Simulation summary

| Compound | Space group | System | Theory | Result | experimental value |
|---|---|---|---|---|---|
| rhombohedral TlLaS₂ | R3̄m, no. 166 | - | r²SCAN | a-axis length 4.279 Å; c-axis length 22.26 Å; density 5.749 g/cc; mean NN distance 3.003 Å | - |
| NaCl-type HgO | - | - | r²SCAN | a-axis length 4.875 Å; density 12.42 g/cc; mean NN distance 2.438 Å; shortest Hg nearest-neighbour distance 2.438 Å; distance from mercury to the furthest atom in its first coordination sphere 2.438 Å | HgO (Pnma): density 11.14 g/cm³ (298 K) |
| RuPN | Pmn21 | Pm order | r²SCAN | a-axis length 2.808 Å; b-axis length 4.537 Å; c-axis length 5.395 Å; density 7.058 g/cc; mean NN distance 1.827 Å | - |
| tetragonal Pd₉CrTa₂ | P4/mmm, no. 123 | - | r²SCAN | a-axis length 3.935 Å; c-axis length 11.79 Å; density 12.47 g/cc; mean NN distance 2.715 Å | - |
| monoclinic S | C2/c, no. 15 | 3 GPa | HSE06+D3 | a-axis length 5.158 Å; b-axis length 7.310 Å; c-axis length 4.976 Å; density 2.463 g/cc; mean NN distance 1.969 Å; shortest S nearest-neighbour distance 1.969 Å | S (C2/c): a = 12.533, b = 10.275 Å (single crystal, 163 K, single-crystal X-ray diffraction, on the paper's own axes); S (S10, C2/c) at ambient pressure: density 2.103 g/cm³ (163 K) |
| monoclinic Al₇InAs₇P | Cm, no. 8 | (100)-plane biaxial strain: -1.5% | r²SCAN | a-axis length 13.48 Å; b-axis length 3.969 Å; c-axis length 13.75 Å; density 3.936 g/cc; mean NN distance 2.426 Å; shortest P nearest-neighbour distance 2.362 Å | - |
| orthorhombic LiScBaSSe₂ | Cmcm, no. 63 | - | r²SCAN | a-axis length 4.091 Å; b-axis length 13.76 Å; c-axis length 10.03 Å; density 4.463 g/cc; mean NN distance 2.578 Å | - |
| trigonal MoTiSe₂Te₂ | P3m1, no. 156 | (0001)-plane biaxial strain: +0.8% | r2SCAN+rVV10 | a-axis length 3.546 Å; c-axis length 13.42 Å; density 6.330 g/cc; mean NN distance 2.625 Å; shortest Se nearest-neighbour distance 2.539 Å; distance from selenium to the furthest atom in its first coordination sphere 2.574 Å | - |
| orthorhombic VMg₂O₃ | Immm, no. 71 | uniaxial strain ∥ [010]: -1% | HSE06 | a-axis length 2.972 Å; b-axis length 4.211 Å; c-axis length 9.063 Å; density 4.321 g/cc; mean NN distance 2.088 Å; shortest O nearest-neighbour distance 2.080 Å | - |
| rhombohedral GeSi₃C₃ | R3m, no. 160 | 2.5 GPa | r²SCAN | a-axis length 3.006 Å; c-axis length 64.36 Å; density 3.815 g/cc; mean NN distance 1.914 Å; shortest Ge nearest-neighbour distance 1.909 Å; distance from germanium to the furthest atom in its first coordination sphere 3.006 Å | - |
| Ti2RuPt3Si4 | P-4m2 | at 15 GPa | r²SCAN | a-axis length 3.737 Å; c-axis length 10.34 Å; density 10.29 g/cc; mean NN distance 2.404 Å; mean bond length between the Ti site and its 12 nearest neighbours 2.894 Å | - |
| trigonal Ni₆MnTiSc₄ | P3̄m1, no. 164 | - | r²SCAN | a-axis length 5.058 Å; c-axis length 7.881 Å; density 6.038 g/cc; mean NN distance 2.586 Å | - |